Calculated properties

CCl$_{3}$F$_{3}$Si in C2/m, no. 12 / HSE06+D3 / calculated smallest direct gap: 7.929 eV / directionally averaged hole effective mass (harmonic mean): 2.913 mₑ
RbBiSTe in R3m, no. 160 / GGA-PBEsol / electron effective mass m*: 0.16 mₑ
Al$_{7}$P$_{6}$Sb in Cm, no. 8, +1.5% uniaxial deformation along [010] / GGA-PBEsol / directionally averaged hole effective mass (harmonic mean): 0.361 mₑ / strain energy per atom: 1.660 meV/atom / uniaxial stress (+ tensile, − compressive): 1.672 GPa
MnMoPtNi intermetallic in Pmmm, no. 47 / GGA-PBEsol (remark: doubtful) / DOS near E$_{F}$ (about ±0.2 eV): 0.791 states/eV per atom / mean magnitude of the group velocity on the Fermi surface: 2.730 10⁵ m/s / spin polarization near E$_{F}$: -24.68 % / maximum atom-resolved spin moment: 2.001 μ_B
Ti$_{4}$CoNiAl$_{5}$ intermetallic in Pm, no. 6, biaxial ε$_{∥}$ = -1%, (010) plane / HISS / calculated bandgap energy: 0.00 eV
Ru$_{2}$Ag$_{2}$Co intermetallic in R3m, no. 160, parallel spin alignment / BEEF-vdW / volume per atom: 15.1 Å3/atom
Hf$_{4}$ZrSe$_{8}$Te$_{2}$ in P3m1, no. 156 / DFT-LDA / DOS near E$_{F}$ (about ±0.4 eV): 0.198 states/eV per atom
MgCd2Zn2O5 in I-4m2, +0.8% biaxial strain in the (001) plane / r2SCAN meta-GGA / calculated smallest direct gap: 0.847 eV
YbPt in Pm-3m, +2.4% biaxial strain in the (111) plane, other dimensions held / r2SCAN meta-GGA (remark: doubtful) / nearest-neighbor distance averaged over all atoms: 2.979 angstrom / smallest first-neighbour distance of platinum: 2.979 angstrom / first-shell Pt bond distance (max.): 3.042 angstrom
YCoIn$_{5}$ intermetallic in P4/mmm, no. 123, +2.4% uniaxial deformation along [001] / DFT-LDA / volume per atom: 21.0 Å3/atom
Mg3Zn3Se5Te in P3m1, on the lattice of Cd3Zn3Se5Te / SCAN0 / calculated smallest direct gap: 2.551 eV / median of the energy distribution of optical transitions: 7.257 eV
Al8PAs5Sb2 in R3m, +1% biaxial strain in the (11-20) plane, other dimensions held / PET-OMat-S (machine-learned potential) / strain energy per atom: 2.325 meV/atom / average in-plane stress (σ$_{xx}$ + σ$_{yy}$)/2 (tensile > 0): 1.477 GPa
L12 TiAl3 in Pm-3m, +1.5% biaxial strain in the (001) plane / EAM (force field) / strain energy per atom: 3.712 meV/atom / average in-plane stress (σ$_{xx}$ + σ$_{yy}$)/2 (tensile > 0): 2.288 GPa
CuSO4 in I-4, on the lattice of AgSO4 / AM05 / maximum atom-resolved spin moment: 0.549 μ_B [experimental value: unstrained CuSO4 (Pnma): ordered moment 1 μB (for Cu, roughly, by neutron diffraction)]
Pd$_{4}$Te$_{3}$SeCl$_{8}$ in Cm, no. 8 / MACE-MPA-0+D3(BJ) (machine-learned potential) / wavenumber of the lowest-lying optical phonon at the Brillouin zone centre (negative if imaginary): -68.83 cm⁻¹
VO (vanadium monoxide) in P$\bar{6}$2m, no. 189, cell parameters taken from TiO / r2SCAN meta-GGA (remark: doubtful) / nearest-neighbor distance averaged over all atoms: 2.004 angstrom / mean first-shell distance at the V site: 2.070 angstrom